First-principles data

compound & space group & system & method & remark & result & observed \\
\hline
CsPdO6I & P312 & - & GGA-PBEsol & - & E_f -0.78 eV/atom & - \\
La3Pd3Ge (lanthanum palladium germanide) & Imm2 & (0 1 0) slab, slab thickness = 10.8 Å & SevenNet-l3i5 (machine-learned potential) & - & surface energy 0.75 J m⁻² & - \\
Hf2TaNbO8 & Cmm2 & neutral Hf vacancy (site 2 of 2), 24-atom cell, from the pure elements & MACE-MPA-0 (machine-learned potential) & - & formation energy 3.45 eV & - \\
Zr2HfNbSi4Bi4 & I4mm & - & r²SCAN & - & calculated band gap 0.00 eV & - \\
intermetallic SrMgZn & P-6m2 & - & HSE & - & density of states N(E) averaged over approximately EF ± 0.4 eV 0.637 states/eV per atom & - \\
TiTaN (titanium tantalum nitride) & P3m1 & - & PBEsol+DMFT & - & largest paramagnetic-state d-shell local moment at long times 0.056 μ_B; maximum instantaneous local moment of a d shell 1.487 μ_B & - \\
SrYPt2P2 (strontium yttrium platinum phosphide) & P-3m1 & - & GGA-PBEsol & - & density of states N(E) averaged over approximately EF ± 0.4 eV 0.350 states/eV per atom & - \\
Sc3Ir2Ni & P-3m1 & Pd substituting for Ir (site 2 of 3), 1 in 12 & OFR2 & doubtful: it includes the strain energy of another functional's geometry & substitution energy 0.28 eV & - \\
LaScMn6Rh6P8 & P-6m2 & - & GGA-PBEsol & - & density of states N(E) averaged over approximately EF ± 0.4 eV 0.643 states/eV per atom; spin polarisation near the Fermi level -13.62 %; maximum local spin moment 0.973 μ_B; ScMn3Rh3P4–LaMn3Rh3P4 mixing energy (P-6m2 endmembers as reference) 3.478 meV per atom & - \\
Y8GeP3Te4 & R-3m & neutral Te self-interstitial (Te_i), 32-atom supercell, elemental reference states & GGA-PBEsol & - & formation energy 2.83 eV & - \\
Mo2RuSe4 (molybdenum ruthenium selenide) & P-1 & W at the Mo position (W_Mo) (site 1 of 2), sublattice concentration 1/8 & r²SCAN & - & calculated largest energy gap near the Fermi level 0.606 eV; calculated energy of the lowest unoccupied state relative to the highest occupied state 0.606 eV & undoped Mo2RuSe4 (Chevrel phase, R-3): band gap 1.3 eV \\
intermetallic Nb3Au2 & I4/mmm & Co at the Au position (Co_Au), 25% Co doping & vdW-DF & - & density of states N(E) averaged over approximately EF ± 0.4 eV 0.901 states/eV per atom & - \\
RhClI2 & C2/m & free-standing 2D crystal, 1 ML & HSE12s & doubtful & me* 1.90 m0 & - \\
RbTlI2 (rubidium thallium iodide) & R3m & - & GGA-PBEsol & - & average volume per atom 44.6 Å³/atom & - \\
stannite-type Cu2CdSnTe4 & - & - & AK13 & - & calculated largest energy gap near the Fermi level 0.846 eV; calculated energy of the lowest unoccupied state relative to the highest occupied state 0.385 eV & - \\
Ti2MnIr2NiAl2 & P-4m2 & Pt substituting for Ni, 1 in 4 & GGA-PBEsol & - & density of states N(E) averaged over approximately EF ± 0.4 eV 0.430 states/eV per atom & - \\
MgAgInSe3 (magnesium silver indium selenide) & Cm & (0 1 0) slab, slab thickness = 8.5 Å & HSE12s & - & calculated band gap 2.47 eV & - \\
Bi5SbS3Te6 & Cm & free-standing 2D crystal, 1 ML & rVV10 & - & energy of cleavage 0.38 J m⁻² & - \\
intermetallic CaPdAuGa2 & - & slab cut parallel to the (100) plane, thickness: approx. 8 Å, indexing: ordered cell, substitution: Ag for outermost Au & GGA-PBEsol & - & calculated band gap 0.00 eV & - \\
intermetallic HfCrPt6 & P4/mmm & Zr at the Hf position (Zr_Hf), sublattice concentration 1/4 & DFT-LDA & - & density of states N(E) averaged over approximately EF ± 0.4 eV 0.870 states/eV per atom; spin polarisation near the Fermi level 55.82 %; M_tot per cell 11.26 μ_B; maximum local spin moment 2.774 μ_B & - \\
L12 UIn3 & - & - & rVV10 & - & density of states N(E) averaged over approximately EF ± 0.4 eV 1.050 states/eV per atom; maximum local spin moment 2.369 μ_B & ordered moment 1 μB (for U) \\
TiMo4 & R-3m & (0001) surface, 13.6 Å film & PET-OMAD-S (machine-learned potential) & - & surface energy 3.03 J m⁻² & - \\
ordered Sn0.375Ge0.375Si0.25 & Pmm2 & Mn at the Si position (Mn_Si) (next to 2 Ge and 2 Sn), sublattice concentration 1/8 & HSE & doubtful: the moment doesn't fit the electron count, so bands are partly filled on this k-mesh & calculated energy of the lowest unoccupied state relative to the highest occupied state 0.000 eV; M_tot per cell 3.749 μ_B; maximum local spin moment 4.165 μ_B & - \\
triclinic BiTaO4 & - & - & DD-PBE0 & - & calculated largest energy gap near the Fermi level 4.227 eV; calculated energy of the lowest unoccupied state relative to the highest occupied state 4.227 eV & band gap 2.77 eV (powder, UV-visible diffuse reflectance) \\